Calculated properties

compound & symmetry & system & method & remark & result & observed \\
\hline
GaIn2NAs2 (100) & Imm2, #44 & 5.9 Å film & PBE & - & γ_surf 0.41 J/m2 & - \\
GeO2 (germanium oxide) & - & (001) slab, about 9 Å thick, with S for the outermost O & HSE06 & - & computed minimum vertical band gap 2.734 eV & - \\
Ba2PbO4 (barium orthoplumbate) & Pbam, #55 & - & PBE & - & a-axis lattice constant 6.559 Å; cell parameter along the b axis 10.75 Å; lattice parameter c 3.651 Å; D_calc 7.043 g/cc; mean NN distance 2.367 Å; Pb–neighbour distance averaged over the 6 closest atoms 2.298 Å & Ba2PbO4 (tetragonal, I4/mmm): density = 7.34 g/cm³ \\
chalcopyrite LISe (110) & - & 4.2 Å film & revTPSS & - & computed VBM–CBM gap 2.54 eV & bulk LiInSe2 (orthorhombic, Pna21): band gap = 2.86 eV (direct) \\
α-germanium monoselenide & - & two-dimensional structure, 1 layer & PBE0@PBE & - & electron affinity χ 2.85 eV & GeSe (Pnma): electron affinity = 4.27 eV (ionisation energy less the band gap) \\
CuPt-ordered Ga2PAs & R3m & (11-20) surface, 7.8 Å film & HSE06@PBE & - & electron affinity χ 3.79 eV & - \\
Mo2WS4Se2 & Cm, #8 & two-dimensional structure, 1 layer & PBE+D3(BJ) & - & electron affinity χ 3.85 eV & - \\
Heusler SnFeRu2 & - & - & WC & - & density of states within about 0.2 eV of the Fermi energy 0.631 states/eV per atom; mean Fermi speed 3.468 10⁵ m/s; spin polarization P close to the Fermi level 62.44 %; largest local spin magnetic moment μ_spin 3.056 Bohr magnetons & ordered moment = 3.16 μB (for Fe, 15 K, neutron powder diffraction) \\
SnSrP (100) & P4/nmm, #129 & 4.3 Å film & PBEsol & - & work function φ 3.42 eV & - \\
PdTa2S6 & C2/m, #12 & neutral S monovacancy (V(S)) (site 1 of 3), 27-atom cell, from the pure elements & PBE & doubtful: it includes the strain energy of another functional's geometry & energy of formation 1.56 eV & - \\
SnGe (001) & Pmma, #51 & 18.5 Å film, hydrogen-capped & r2SCAN+SOC & - & work function φ 4.43 eV & - \\
HfTiN2 & P4/nmm & C substituting for N (next to 5 Hf and 1 Ti), 12.5% C & r2SCAN & - & a-axis lattice constant 3.127 Å; lattice parameter c 8.807 Å; ⟨dNN⟩ (dopant site, 6-fold coordination) 2.230 Å; ΔV_atom/V_atom 0.893 % & - \\
Sn3VS8 & P-3m1, #164 & - & PBE+D3(BJ) & - & a-axis lattice constant 7.242 Å; lattice parameter c 5.515 Å; D_calc 4.399 g/cc; mean interlayer distance 5.515 Å & - \\
Ga3InTeSe3 & P3m1, #156 & under +2% of biaxial strain in the (0001) plane (on the ordered crystal's own axes) & PBE+D3(BJ) & - & a-axis lattice constant 3.984 Å; lattice parameter c 16.04 Å & - \\
In4GaAlP6 & Cm & - & PET-OMAD-S (machine-learned potential) & - & polycrystalline shear wave velocity 2.803 km s⁻¹; Debye temperature from elastic constants 324.6 K & - \\
K2Pb2Si2O7 & P-3 & - & PBE+D3 & doubtful & direction-averaged hole mass mh (harmonic mean) 1.879 m_e & - \\